Simulation summary

r2SCAN gives ZrPt$_2$O$_6$ (No. 162) a volume of 12 Å^3/atom. PET-OMAD-S (machine-learned potential) gives SrCd$_5$ (No. 191) an elastic stiffness constant C$_{44}$ of 5.27 GPa, a Poisson's ratio ν$_H$ in the Hill approximation of 0.375, a longitudinal acoustic velocity (polycrystalline average) of 2.700 km/s, a v$_t$ (polycrystal) of 1.206 km/s and a θ$_D$^el of 139.3 K. PBEsol predicts that SrGa$_4$Se$_7$ (No. 15) has a v$_t$ (polycrystal) of 1.761 km/s and a θ$_D$^el of 193.7 K. TM predicts that Ag$_2$ZnPbTe$_4$ (No. 121) (at 3 GPa) has a DOS within ~0.2 eV of E$_F$ of 0.285 states/eV per atom. HISS predicts that MoAl$_2$ (No. 123) has a DOS within ~0.2 eV of E$_F$ of 0.273 states/eV per atom and a mean carrier speed at the Fermi energy of 3.542 10⁵ m/s. WC gives Cs$_3$TeO$_4$F (No. 215) (remark: doubtful: it includes the strain energy of another functional's geometry) a formation enthalpy of -1.7 eV atom⁻¹. MACE-MPA-0 (machine-learned potential) gives CsCdTlCl$_6$ (No. 149) an elastic stiffness constant C$_{44}$ of 3.34 GPa, a Poisson's ratio ν$_H$ in the Hill approximation of 0.281, a longitudinal acoustic velocity (polycrystalline average) of 2.047 km/s, a v$_t$ (polycrystal) of 1.130 km/s and a θ$_D$^el of 112.1 K. HISS gives Sn2Ge5Si (P3m1) (+3% uniaxial strain along [0001], other dimensions held) an energy relative to the unstrained structure of 10.96 meV/atom and a σ (uniaxial, tension positive) of 4.522 GPa. MS-PBEl gives CsCaP (No. 129) (at 2 GPa) a volume of 34 Å^3/atom. SevenNet-l3i5 (machine-learned potential) predicts that Ta2WAl3 (R-3m) has a compression modulus of 171 GPa. HSE06 gives LaRhGe (No. 187) a volume of 22 Å^3/atom. vdW-DF3-opt1 predicts that tetraarsenic triselenide (As$_4$Se$_3$) (No. 166) (at 3 GPa) has a calculated bandgap energy of 0.0 eV. PBEsol predicts that Nb$_6$CN$_5$ (No. 155) has a resistivity ρ at 300 K of 20 micro-ohm cm. r2SCAN predicts that YNi$_3$Zn$_2$ (No. 191) has a DOS within ~0.2 eV of E$_F$ of 0.469 states/eV per atom. PBEsol predicts that CoPtAl$_2$ (No. 26) (in the CoCuAl$_2$ lattice) has a DOS within ~0.2 eV of E$_F$ of 0.560 states/eV per atom, a spin polarization near E$_F$ of -21.08 % and a largest local spin magnetic moment μ$_{spin}$ of 0.184 Bohr magnetons. PBEsol gives B1 chromium(III) nitride a DOS within ~0.4 eV of E$_F$ of 1.034 states/eV per atom, a spin polarization near E$_F$ of 46.28 %, a highest Γ-point phonon frequency of the simulation cell of 501.2 cm⁻¹ and a largest local spin magnetic moment μ$_{spin}$ of 1.550 Bohr magnetons. As measured, it has an ordered moment of 2.4 μB (for Cr, in the orthorhombic phase below the Néel point, by neutron diffraction). PBEsol predicts that ScIn$_2$AlN$_4$ (No. 12) has a v$_t$ (polycrystal) of 4.222 km/s and a θ$_D$^el of 624.3 K. MS2 gives Cs$_2$HgTe (No. 225) (remark: doubtful: it includes the strain energy of another functional's geometry) a formation enthalpy of -0.8 eV atom⁻¹. r2SCAN predicts that ZrTiB$_4$ (No. 71) has a resistivity ρ at 300 K of 6 micro-ohm cm. PBEsol predicts that ScPd5Al4 (P4/mmm) has a volume of 15 Å^3/atom. TASK predicts that LiYAuIn (F-43m) (on the lattice of LiYAuAl) has a calculated direct band gap of 1.508 eV. CHGNet 0.3.0 (machine-learned potential) predicts that Ba$_2$Sc$_2$O$_5$ (No. 123) (at 9 GPa) has a volume of 15 Å^3/atom. HSE06 gives MgHgS$_2$ (No. 156) (+0.75% axial strain in the [1$\bar{1}$00] direction) an a of 4.133 Å, a c-axis lattice parameter of 13.26 Å, a density of 4.921 g/cm^3, a mean NN distance of 2.494 Å, a d$_{min}$(S–first shell) of 2.453 Å and a d$_{max}$ from S to its first coordination shell of 2.569 Å. EAM (force field) gives Ag2Au (I4/mmm) (+2% biaxial strain in the (001) plane) a volume of 17 Å^3/atom.